{"formula": "C₄Si₃Ta", "sg": "P3m1, No. 156", "xc": "WC", "density of electronic states g(E) within roughly 0.4 eV on either side of the Fermi level [states/eV per atom]": 0.283}
{"formula": "SrAu2O4", "sg": "I41/a", "xc": "PBEsol", "a-axis length [angstrom]": 6.177, "cell parameter along the c axis [angstrom]": 10.15, "measured": "a = 6.183, c = 10.17 Å (powder X-ray diffraction)"}
{"formula": "C₅Hf₄NZr₂", "sg": "C2, No. 5", "xc": "MACE-MPA-0 (machine-learned potential)", "compression modulus [GPa]": 285}
{"formula": "fcc cobalt(111) surface", "case": "14.2 Å film", "xc": "PBE", "work function Φ [eV]": 4.99, "measured": "Co (fcc, Fm-3m): work function 5 eV"}
{"formula": "wurtzite GaAs", "sg": "P63mc", "xc": "PBE0@PBE", "calculated VBM–CBM gap [eV]": 1.59, "measured": "GaAs (phase not stated): band gap 1.4 eV (cesiated surface)"}
{"formula": "ZrSnO4", "sg": "I41/a", "xc": "PBE", "remark": "doubtful: the cell and its end members may not have kept one structure", "ΔE_mix vs. P42/nmc SnO₂ and P42/nmc ZrO₂ [meV/atom]": -17.56}
{"formula": "TiSeTe", "sg": "P-3m1", "case": "under +1% of biaxial strain in the (0001) plane (on the ordered crystal's own axes)", "xc": "PBE+D3(BJ)", "a-axis length [angstrom]": 3.600, "cell parameter along the c axis [angstrom]": 12.76}
{"formula": "WCr2Si6", "sg": "C222", "case": "(001) surface, 12.8 Å film", "xc": "PBEsol", "remark": "doubtful", "mean distance to the closest neighbouring atom [angstrom]": 2.432, "vertical distance between the film's topmost and bottommost nuclei [angstrom]": 10.88, "shortest interatomic contact [angstrom]": 2.347}